Calculated properties

Cu₂InAlS₂Se₂ (space group C2) by revTPSS (remark: doubtful: it includes the strain energy of another functional's geometry) → formation energy per atom -0.50 eV atom⁻¹
beta-Si₃N₄ by PBEsol+D3(BJ) (remark: doubtful: it includes the strain energy of another functional's geometry) → formation energy per atom -1.47 eV atom⁻¹ [experimental value: formation enthalpy -828 kJ/mol, or -1.226 eV/atom (powder, 298.15 K, fluorine combustion calorimetry)]
W3Fe5 (space group P4/mmm), at 1.5 GPa by EAM (force field) (remark: without LO-TO splitting) → top zone-centre optical mode 269 cm-1
TaW₃CN₃ (space group Pmm2) by PET-OMat-S (machine-learned potential) → formation energy per atom -0.49 eV atom⁻¹